At the PBE+D3(BJ) level, a sheet of InGaS2 [R3m, no. 160] (layer number N = 1) (remark: doubtful) shows an electron affinity of 4.55 eV.

At the DFT-PBEsol level, PbSn4Se5 [I4/mmm] shows a shear modulus (Hill average) of 30.98 GPa, a Young's modulus (Hill average) of 78.45 GPa, an elastic constant C11 of 96.40 GPa, an elastic constant C12 of 60.21 GPa, an elastic constant C13 of 11.46 GPa and an elastic constant C33 of 144.5 GPa.

At the MACE-MPA-0 (machine-learned potential) level, a neutral O vacancy (4-fold site) in ZrNbO4 [P-4m2] (24-atom cell, from the pure elements) shows a defect formation energy of 4.78 eV.

At the DFT-PBEsol level, Cd substituting for Mg in ilmenite-type MgSnO3 [R-3] (1 in 8) shows a lattice constant a of 5.313 Å, a lattice constant c of 14.19 Å, a mean distance from the doped site to its 6 nearest neighbours of 2.282 Å and a change in volume per atom of 1.947 %.

According to hybrid DFT (HSE06), the (0 0 1) diamond-cubic Ge surface (H-capped slab of thickness 18.7 Å) has an ionization energy of 4.80 eV.

In the lab, PbS0.5Se0.5 (alloy, Fm-3m) shows a band gap of 0.33 eV (300 K). According to hybrid DFT (HSE06), Pb2SSe [R-3m, no. 166] has a calculated widest gap near the Fermi level of 1.072 eV and a calculated gap between filled and empty levels of 1.072 eV.

According to BLYP, the (11-20) NaNbO3 surface [R3c, no. 161] (8.2-Å-thick slab) (remark: doubtful: it includes the strain energy of another functional's geometry) has a surface energy of 0.86 J/m2.

According to PET-OMAD-S (machine-learned potential), Ti3Ta3Al2C4 [P3m1, no. 156] has an elastic constant C44 of 129.7 GPa and a Poisson's ratio (Hill average) of 0.220.

At the revTPSS level, a sheet of W2MoS4Se2 shows a calculated widest gap near the Fermi level of 1.779 eV and a calculated gap between filled and empty levels of 1.779 eV.

According to DFT-PBEsol, Zr4Ni2N [Fd-3m, no. 227] has a density of states within about 0.4 eV of the Fermi level of 0.952 states/eV per atom.

At the DFT-PBE level, Sn_{Sb} in LaPtSb [F-43m, no. 216] (1 out of 8) shows a substitution energy of 0.65 eV.

At the r2SCAN+D3(BJ) level, a sheet of HfPt3Se4Te4 [P3m1, no. 156] (2L) shows a calculated band gap of 0.17 eV.

According to DFT-PBEsol, the (1 1 0) Fe3Sn surface [Fm-3m, no. 225] (8.4-Å-thick slab) has a work function of 4.60 eV.

According to DFT (r2SCAN), the (110) surface of B2 CoAl [Pm-3m] (11.9 Å film) (remark: doubtful: it includes the strain energy of another functional's geometry) has a surface energy of 2.42 J/m2.

At the DFT (r2SCAN) level, V_{Sc}^× in Sc2O2S [P63/mmc, no. 194] (periodic cell with 30 atoms) (remark: doubtful) shows a net spin moment of the cell of 0.941 μB.

According to DFT-PBE, vanadium at the Cr position in a sheet of CrMn2O6 (1 out of 4) (remark: doubtful) has a substitution energy of -1.51 eV.

At the DFT-PBEsol level, NiPd3AgCuIn2 [Pm, no. 6] shows a lattice constant a of 5.537 Å, a lattice constant b of 4.501 Å, a lattice constant c of 5.587 Å, a density of 10.68 g/cm³, a mean distance to the nearest neighbour of 2.687 Å and a mean distance from Ni to its 12 nearest neighbours of 2.769 Å.

According to DFT-PBEsol, Mo_{As} in LuAsO4 [I41/amd, no. 141] (1 out of 8) has a net spin moment of the cell of 1 μB.

According to DFT-PBEsol, S_{N} (next to 3 Hf, 1 Ti and 2 Zr) in Hf2ZrTiN4 [P-1, no. 2] (1 out of 16) has a density of states within about 0.4 eV of the Fermi level of 0.371 states/eV per atom.

At the SevenNet-l3i5 (machine-learned potential) level, Pb_{Mo} in WMoSi4 [Fddd, no. 70] (1 out of 4) shows a substitution energy of 6.01 eV.

At the r2SCAN+rVV10 level, the (0 0 1) LaMnSi2 surface [Cmcm, no. 63] (6.0-Å-thick slab) shows a work function of 3.56 eV.

According to hybrid DFT (HSE06), SnSi2 [C2/m] has a calculated band gap of 0.87 eV.

According to DFT (r2SCAN), F_{O} (site 2 of 3) in MnAlO3 [P-1, no. 2] (1 out of 18) has a lattice constant a of 4.799 Å, a lattice constant b of 4.934 Å, a lattice constant c of 5.182 Å, a mean distance from the doped site to its 3 nearest neighbours of 1.988 Å and a change in volume per atom of 1.569 %.

According to PBE+D3(BJ), Ga_{i}^× in Ga4TeSe2S [P3m1, no. 156] (periodic cell with 32 atoms) has a largest shift of a host atom of 0.256 Å.